## CdZn2TeSe2 (P3m1)
Stillinger-Weber (force field) results
volume: 26.2 Å³/atom

## In6P3Sb2As (Cm)
GGA-PBEsol results
volume: 28.8 Å³/atom

## TiMoPt2Ni2 (Cm)
MACE-MPA-0 (machine-learned potential) results
volume: 14.0 Å³/atom

## MgAl2O4 spinel
rigid-ion Morse (force field) results
volume: 9.4 Å³/atom
expt.: volume = 9.42 Å³/atom (diffraction)